{"formula": "Ge2SiN4", "sg": "R3m, #160", "case": "-0.75% (0001) biaxial strain", "xc": "PBE+D3", "calculated direct band gap [eV]": 1.881}
{"formula": "Mo2RhPtAl4", "sg": "R-3m, #166", "case": "under 12 GPa pressure", "xc": "r2SCAN+rVV10", "electronic DOS in a window of about ±0.2 eV centered on the Fermi energy [states/eV per atom]": 0.995, "highest spin magnetic moment among all atomic sites [μ_B]": 1.128}
{"formula": "hexagonal WSi2", "sg": "P6222", "xc": "DFT-LDA", "remark": "without LO-TO splitting", "highest Γ-point phonon frequency [cm^-1]": 425, "measured": "WSi2 (I4/mmm): highest zone-centre phonon 450 cm⁻¹ (film, Raman scattering)"}
{"formula": "In5GaSbPAs4", "sg": "Pm", "xc": "PET-OMat-S (machine-learned potential)", "formation energy [eV/atom]": -0.2}
{"formula": "LiBiS3", "sg": "R-3c", "xc": "GGA-PBE", "calculated density [g/cm3]": 4.476, "average nearest-neighbor distance [Å]": 2.456, "lattice constant a [Å]": 7.228, "cell length c [Å]": 15.36, "average distance from the S site to its 3 nearest neighbors [Å]": 2.621}
{"formula": "MnHgS2", "sg": "P3m1, #156", "xc": "MACE-MPA-0 (machine-learned potential)", "remark": "not the ground state; without LO-TO splitting", "highest Γ-point phonon frequency [cm^-1]": 279}
{"formula": "Al3PAs2", "sg": "Cmc21, #36", "case": "uniaxial [010] strain of -1.5%", "xc": "GGA-PBEsol", "conduction-band effective mass [m0]": 0.31}
{"formula": "Hf2Au", "sg": "I4/mmm, #139", "xc": "WC", "volume per atom [Å³/atom]": 20, "measured": "volume 20.19 Å³/atom (diffraction)"}
{"formula": "Cs3ZnCl5", "sg": "I4/mcm", "xc": "GGA-PBEsol", "volume per atom [Å³/atom]": 33, "measured": "volume 34.39 Å³/atom (292 K, diffraction)"}
{"formula": "AuAlSe2", "case": "isolated sheet, biaxial in-plane strain ε = +0.75%", "xc": "rSCAN", "remark": "doubtful", "ionization potential (IP) [eV]": 5.6}
{"formula": "Ag2SiTe3", "sg": "Cc, #9", "xc": "MACE-MPA-0 (machine-learned potential)", "remark": "without LO-TO splitting", "highest Γ-point phonon frequency [cm^-1]": 324}
{"formula": "cubic perovskite BaTiO3", "case": "+2.25% shear, axes [110] and [001]", "xc": "PET-OMAD-S (machine-learned potential)", "E(ε) − E(0) [meV/atom]": 2.457, "shear stress τ [GPa]": 2.787}